Calculated properties

formula & space group & case & experiment & theory & remark & result \\
\hline
ordered Sn$_{0.5}$Ge$_{0.5}$ & P6$_3$/mmc & - & - & PET-OMAD-S (machine-learned potential) & - & volume 23.6 Å³/atom \\
Sr3Mn2O5 & Immm & - & - & PBE+U & - & largest spin moment on one atom 4.290 μB \\
ZrN & P63/mmc & -1.5% biaxial strain in the (0001) plane & unstrained ZrN (Fm-3m): density 7.32 g/cm³ (theoretical density) & PBEsol & - & lattice constant a 3.118 Å; lattice constant c 5.484 Å; density 7.571 g/cm³; mean distance to the nearest neighbour 2.263 Å; shortest distance from N to its first shell of neighbours 2.263 Å; longest distance from N to its first shell of neighbours 2.263 Å \\
YAl$_3$B$_4$N$_8$ & Pmm2 & - & - & PBE+D3(BJ) & doubtful & density of states within about 0.4 eV of the Fermi level 0.231 states/eV per atom \\
rock-salt SrS & Fm-3m & - & volume 27.14 Å³/atom (diffraction) & LAK & - & volume 28.1 Å³/atom \\
TaMo2B6 & P6/mmm & +1.5% shear strain between [11-20] and [1-100] & - & PBEsol & doubtful & energy relative to the unstrained cell 1.236 meV/atom \\
monoclinic Cr$_3$Se$_4$ & - & -0.8% [010] uniaxial strain & - & PBE & - & net magnetic moment 1.42 μB/atom \\
ordered KCl$_{0.5}$Br$_{0.5}$ & R$\bar{3}$m & - & - & BLYP & - & static dielectric constant 5.9 \\